RhRu<sub>4</sub>Ta<sub>5</sub> [No. 123] was studied in DFT (r2SCAN), where its volume per atom equals 15.8 Å3/atom.

Within DFT (r2SCAN), Ir2HfIn [I4/mmm] is found to have a volume per atom of 16.9 Å3/atom.

InRbIBr [No. 123] was studied in r²SCAN+rVV10, where its volume per atom equals 41.6 Å3/atom.

Within DFT (r2SCAN), Ag2MnCr2Se6 [C2/m] is found to have a volume per atom of 21.5 Å3/atom.

Within DFT (r2SCAN), SrMnZrN3 [P21/m] is found to have a volume per atom of 15.4 Å3/atom.

Ni<sub>2</sub>Fe [No. 12] was studied in DFT (r2SCAN), where its volume per atom equals 11.0 Å3/atom.

Within DFT (r2SCAN), Ga<sub>2</sub>Mn<sub>6</sub>N [No. 123] is found to have a volume per atom of 13.6 Å3/atom.

GaPtRhFe [No. 119] was studied in DFT (r2SCAN), where its volume per atom equals 13.9 Å3/atom.

Within r²SCAN+rVV10, C<sub>12</sub>H<sub>8</sub>Br<sub>2</sub>CuN<sub>2</sub>O<sub>5</sub> [No. 2] is found to have a volume per atom of 11.1 Å3/atom.

Within DFT (r2SCAN), beta-Dy<sub>2</sub>B<sub>4</sub>O<sub>9</sub> is found to have a volume per atom of 9.1 Å3/atom.

Within DFT (r2SCAN), AlV<sub>4</sub>C<sub>2</sub>P [No. 187] is found to have a volume per atom of 11.5 Å3/atom.

Within DFT (r2SCAN), Pd3GaSb [P21/m] is found to have a volume per atom of 17.5 Å3/atom.

SnF2 [Cc] was studied in r²SCAN+rVV10, where its volume per atom equals 17.1 Å3/atom. Experimentally, SnF2 (P212121) has a volume of 18.11 Å³/atom (diffraction).

BiCs<sub>3</sub>Cl<sub>6</sub> [No. 15] was studied in r²SCAN+rVV10, where its volume per atom equals 35.1 Å3/atom. In experiments on it, the volume is 36.04 Å³/atom (diffraction).

Within DFT (r2SCAN), Pt<sub>8</sub>Cr<sub>2</sub>Mo [No. 12] is found to have a volume per atom of 15.0 Å3/atom.

Within DFT (r2SCAN), MoZrSi [No. 139] is found to have a volume per atom of 17.2 Å3/atom.

AgRb<sub>3</sub>Cs<sub>4</sub>F<sub>8</sub> [No. 12] was studied in DFT (r2SCAN), where its volume per atom equals 23.5 Å3/atom.

Within r²SCAN+rVV10, C<sub>5</sub>H<sub>4</sub>N<sub>2</sub>O<sub>5</sub>Pb [No. 14] is found to have a volume per atom of 10.6 Å3/atom. As measured, it has a volume of 11.08 Å³/atom (295 K, diffraction).

Mo<sub>2</sub>Te<sub>3</sub>Se [No. 187] was studied in r²SCAN+rVV10, where its volume per atom equals 24.3 Å3/atom.

PdMgTe [No. 216] was studied in DFT (r2SCAN), where its volume per atom equals 21.4 Å3/atom.

Within DFT (r2SCAN), Rh<sub>4</sub>MnSc<sub>3</sub> [No. 166] is found to have a volume per atom of 15.9 Å3/atom.

LiY3Tl4 [R-3m] was studied in DFT (r2SCAN), where its volume per atom equals 25.9 Å3/atom.

CsCl-type RbBr [No. 221] was studied in r²SCAN+rVV10, where its volume per atom equals 33.9 Å3/atom. Experimentally, RbBr (Fm-3m) has a volume of 40.65 Å³/atom (diffraction).

Am<sub>2</sub>CuCsSe<sub>4</sub> [No. 63] was studied in r²SCAN+rVV10, where its volume per atom equals 28.0 Å3/atom.

Au<sub>2</sub>Se<sub>6</sub>As<sub>2</sub>F<sub>12</sub> [No. 2] was studied in r²SCAN+rVV10, where its volume per atom equals 16.9 Å3/atom.

Within DFT (r2SCAN), Zn<sub>5</sub>Au<sub>6</sub>Zr [No. 65] is found to have a volume per atom of 16.5 Å3/atom.

Within DFT (r2SCAN), Sn<sub>4</sub>Au<sub>7</sub>Ca<sub>3</sub> [No. 44] is found to have a volume per atom of 22.5 Å3/atom.

Within DFT (r2SCAN), PdRh<sub>2</sub>Y<sub>4</sub> [No. 122] is found to have a volume per atom of 23.0 Å3/atom.

FeMg<sub>2</sub>AsO<sub>6</sub> [No. 146] was studied in r²SCAN+U, where its volume per atom equals 9.8 Å3/atom.

Within DFT (r2SCAN), ZnAgMg<sub>2</sub>Ba [No. 107] is found to have a volume per atom of 26.3 Å3/atom.

Within DFT (r2SCAN), CuBiSrS<sub>3</sub> [No. 62] is found to have a volume per atom of 22.4 Å3/atom.

Sn<sub>2</sub>Zr<sub>3</sub> [No. 127] was studied in DFT (r2SCAN), where its volume per atom equals 22.8 Å3/atom.